Simulation summary

QSGW run on monoclinic VLiO₃ in No. 15 finished: calculated bandgap energy = 6.5 eV; vs measured: band gap 3.1 eV (powder, 295 K, diffuse reflectance)
HSE run on ZrMnI₆ in No. 163 finished: calculated bandgap energy = 2.4 eV
HSE run on Sr2Ca2NF5 in Immm finished: calculated bandgap energy = 3.3 eV
HSE run on Zn₂SiO₄ phase III finished: calculated bandgap energy = 4.7 eV; vs measured: Zn2SiO4 (willemite, R-3): band gap 5.4 eV
r2SCAN+rVV10 run on ScPtIn in P-62m finished: calculated bandgap energy = 0.0 eV
r2SCAN+rVV10 run on Nb₄PdCo₂S₁₂ in No. 12 finished: calculated bandgap energy = 0.0 eV
DD-r2SCANH with spin-orbit coupling run on HgP₂ in No. 96 finished: calculated bandgap energy = 1.8 eV
DD-r2SCANH with spin-orbit coupling run on K3NaW2O8 in C2/c finished: calculated bandgap energy = 8.8 eV